{"formula": "orthorhombic perovskite CeBaO3", "sg": "Pnma, #62", "xc": "r2SCAN+U", "cell volume per atom [Å3/atom]": 17, "lab value": "volume 17.02 Å³/atom (298 K, diffraction)"}
{"formula": "Ta2SiAs2", "sg": "I-4m2", "xc": "r2SCAN", "density [g/cm3]": 10.79, "energy relative to competing phases [meV per atom]": 10, "cohesive energy (E_coh) [eV/atom]": 5.84, "electronic density of states at the Fermi level N(E_F) [per eV per atom]": 0.22}
{"formula": "monoclinic BaSe2", "sg": "C2/c, #15", "xc": "r2SCAN+rVV10", "density [g/cm3]": 4.96, "energy relative to competing phases [meV per atom]": 11, "cohesive energy (E_coh) [eV/atom]": 4.18, "lab value": "density 4.94 g/cm³ (ThC2 type, X-ray diffraction)"}
{"formula": "Li2ZnHfO4", "sg": "P2/c", "xc": "HSE06", "theoretical minimum direct energy gap [eV]": 6.36}
{"formula": "CsPt2Pb", "sg": "P63/mmc", "xc": "r2SCAN+rVV10", "density [g/cm3]": 9.89, "cohesive energy (E_coh) [eV/atom]": 4.16, "electronic density of states at the Fermi level N(E_F) [per eV per atom]": 0.32}
{"formula": "EuGe2-type BaSi2", "case": "(10-10) facet", "xc": "PBE", "surface energy per unit area [J/m^2]": 0.6}
{"formula": "rhombohedral Zr4RbN5", "sg": "R-3m, #166", "xc": "r2SCAN+rVV10", "density [g/cm3]": 6.36, "energy relative to competing phases [meV per atom]": -3, "cohesive energy (E_coh) [eV/atom]": 6.62, "electronic density of states at the Fermi level N(E_F) [per eV per atom]": 0.17}
{"formula": "trigonal Pa2KAs3", "sg": "P-3m1, #164", "case": "(0001) facet", "xc": "PBE", "surface energy per unit area [J/m^2]": 0.5}